## PbSnSTe (R3m), (11-20) surface, 8.8 Å film
LDA results
computed smallest direct gap: 0.782 eV

## Sb4Se3Te3 (P2/m), sheet, 2 layers
r2SCAN results
computed smallest direct gap: 0.419 eV

## (001) GeSi2 surface (C2/m), film thickness: 13.5 Å, termination: H
HSE06@PBE results
computed smallest direct gap: 1.365 eV

## γ-InSe, free-standing 2D crystal, 3-layer
PBE+D3(BJ) results
computed smallest direct gap: 0.843 eV
experimental value: bulk InSe (rhombohedral, R3m): smallest direct gap 1.35 eV

## (11-20) LiInS2 surface (R3m), 7.5 Å thick film
HSE06@PBE results
computed smallest direct gap: 3.581 eV
experimental value: bulk LiInS2 (orthorhombic wurtzite-type (beta-NaFeO2 type), Pna21): band gap 3.72 eV (single crystal, 80 K, optical absorption edge)

## PbSO3 (P21/m)
HSE06@PBE results
computed smallest direct gap: 4.426 eV

## (110) BeZnO2 surface (I-42d), 4.6 Å thick film
LDA results
computed smallest direct gap: 2.833 eV

## Ga3P3H2 (R3m)
optB88-vdW results
computed smallest direct gap: 1.406 eV

## (100) Sc5GaN6 surface (C2/m), 20.3 Å thick film
PBE results
computed smallest direct gap: 0.213 eV

## matlockite-type CaHBr, free-standing 2D crystal, 1L nanosheet
r2SCAN+D3(BJ) results
computed smallest direct gap: 4.704 eV

## BaS, (110)-oriented film, t ≈ 11 Å, outermost Ba atoms replaced with Sr
GLLB-SC results
computed smallest direct gap: 4.099 eV

## (11-20) ordered Sn0.25Si0.75 surface (R3m), film thickness: 6.1 Å, termination: H
HSEsol results
computed smallest direct gap: 2.028 eV